{"formula": "rhombohedral SnSi4", "sg": "R3m", "case": "biaxially strained by +2.4% in the (0001) plane, cell otherwise fixed", "xc": "PBE", "remark": "doubtful: the gap is so narrow that the bands may be crossed or inverted", "calculated energy gap [eV]": 0.1}
{"formula": "trigonal Ga3B3N4P2", "sg": "P3m1", "case": "under 1.5 GPa", "xc": "rev-vdW-DF2", "calculated energy gap [eV]": 0.0}
{"formula": "GeSi3", "sg": "Fmm2", "xc": "LAK", "calculated energy gap [eV]": 0.7}
{"formula": "tetragonal NbN", "sg": "I41md", "case": "(001) biaxial strain, ε = -0.75%", "xc": "r2SCAN", "calculated energy gap [eV]": 0.4, "lab value": "unstrained NbN (δ, cubic, Fm-3m): band gap 0 eV (a metal, no gap)"}
{"formula": "tetragonal AgAlZr2O6", "sg": "P4/mmm", "xc": "PBE", "calculated energy gap [eV]": 0.0}
{"formula": "tetragonal BaPbSn2O6", "sg": "P4/mmm", "xc": "WC", "calculated energy gap [eV]": 0.6}
{"formula": "BaSrHfZrO6", "sg": "F-43m", "case": "+2% biaxial strain in the (001) plane", "xc": "PBEsol", "calculated energy gap [eV]": 3.3}
{"formula": "monoclinic YAl2BN4", "sg": "Cm", "case": "under 6 GPa", "xc": "HSE06@PBE", "calculated energy gap [eV]": 3.0}
{"formula": "rhombohedral MgCdSnGeO6", "sg": "R3", "case": "(0001) biaxial strain, ε = +3%", "xc": "r2SCAN", "calculated energy gap [eV]": 2.0}
{"formula": "tetragonal BaHfFe2Si2", "sg": "P4mm", "case": "biaxially strained by +1.6% in the (100) plane, cell otherwise fixed", "xc": "r2SCAN+rVV10", "calculated energy gap [eV]": 0.0}
{"formula": "monoclinic Sn3GeO4", "sg": "Cm", "case": "+2% [001] uniaxial strain, lateral dimensions fixed", "xc": "LDA", "calculated energy gap [eV]": 0.6}
{"formula": "CoWP", "sg": "Pnma", "case": "+0.5% uniaxial strain along [010]", "xc": "PBEsol", "calculated energy gap [eV]": 0.0}
{"formula": "monoclinic CaZn2PSb", "sg": "P2/m", "case": "lattice fixed to that of CaZn2PAs", "xc": "PBEsol", "calculated energy gap [eV]": 0.0}
{"formula": "orthorhombic MgPb2S2Se", "sg": "Immm", "case": "(001) biaxial strain, ε = -3.6%", "xc": "PBE", "remark": "doubtful: the gap is so narrow that the bands may be crossed or inverted", "calculated energy gap [eV]": 0.1}
{"formula": "Ir2NiAg2Cu7", "sg": "Pmm2", "xc": "r2SCAN+rVV10", "calculated energy gap [eV]": 0.0}
{"formula": "MgCdZn2O4", "sg": "Pm", "case": "+1% uniaxial strain along [001]", "xc": "HSE06@PBE", "calculated energy gap [eV]": 2.4}
{"formula": "2H-CuGaO2", "sg": "P63/mmc", "xc": "PBE", "calculated energy gap [eV]": 1.0, "lab value": "CuGaO2 (Pna21): band gap 1.47 eV (powder, diffuse reflectance absorption edge)"}
{"formula": "Sr2ZrPbO6", "sg": "P4/mmm", "xc": "r2SCAN", "calculated energy gap [eV]": 1.1}
{"formula": "In2GaAlS6", "sg": "P-6m2", "xc": "HSE06@PBE", "calculated energy gap [eV]": 1.0}
{"formula": "MgO", "sg": "F-43m", "xc": "HSE06", "calculated energy gap [eV]": 5.1, "lab value": "MgO (Fm-3m): band gap 7.8 eV (direct)"}
{"formula": "NaTaS3", "sg": "R3m", "case": "at 2 GPa", "xc": "GW (G0W0@PBE)", "calculated energy gap [eV]": 1.2}
{"formula": "RbTi2CP", "sg": "P4mm", "xc": "LDA", "calculated energy gap [eV]": 0.0}
{"formula": "cristobalite-like GeSe2", "sg": "I-42d", "xc": "LDA", "calculated energy gap [eV]": 1.1, "lab value": "GeSe2 (amorphous): optical gap 2.1 eV (298 K)"}
{"formula": "orthorhombic ZrPdGe2", "sg": "Pmc21", "xc": "PBE", "calculated energy gap [eV]": 0.0}